formula, space group, functional, result, lab value
AgCoO2, P63/mmc, r2SCAN+U, electron effective mass in the ab plane 0.72 m0; electron m* (∥ c) 0.61 m0, -
MnPdCu2, P4/mmm, DFT-r2SCAN, Mn 3d partial density of states at the Fermi level per eV per Mn atom 0.13; Pd 4d partial density of states at the Fermi level per eV per Pd atom 0.072; Cu 3d partial density of states at the Fermi level per eV per Cu atom 0.061, -
TiCuZn, P-62m, DFT-r2SCAN, bare intraband plasma frequency ħω_p 2.83 eV; minimum unscreened ħω_p over polarizations 1.80 eV; lowest plasmon energy ħω_pl 14.71 eV; LSPR quality factor −ε′/ε″ (λ = 633 nm) 0.17; solar absorptance of an opaque sample 40 %; visible light transmission (VLT) through a 10 nm film 22 %, -
MoOF4, P21/c, r2SCAN+rVV10, volume per atom 14.0 Å³/atom, volume 15.25 Å³/atom (diffraction)
NiMnFeO4, Imma, r2SCAN+U, "rate of change of the band gap with pressure 2.2 meV/GPa; calculated band gap volume deformation potential -0.41 eV; calculated direct band gap deformation potential ∂E_g,dir/∂ln V -0.66 eV; d ln μ/d ln V of the magnetic moment μ 0.26; incompressibility K 191 GPa", -
Ni5CuAl6, Cmmm, DFT-r2SCAN, ε_2 at 0.5 eV excluding the intraband (Drude) term 40; ε_2 at 0.75 eV excluding the intraband (Drude) term 14; ε_2 at 1 eV excluding the intraband (Drude) term 6.8; ε_2 at 1.25 eV excluding the intraband (Drude) term 4.0; ε_2 at 1.5 eV excluding the intraband (Drude) term 3.2; ε_2 at 2 eV excluding the intraband (Drude) term 6.9, -
NaPu4O12, P-1, r2SCAN+U, magnetization 0.29 T, -
Mo2Pd4Pt3, P-1, DFT-r2SCAN, Re ε_r at 633 nm wavelength -9.0; Im(ε) at 633 nm 44, -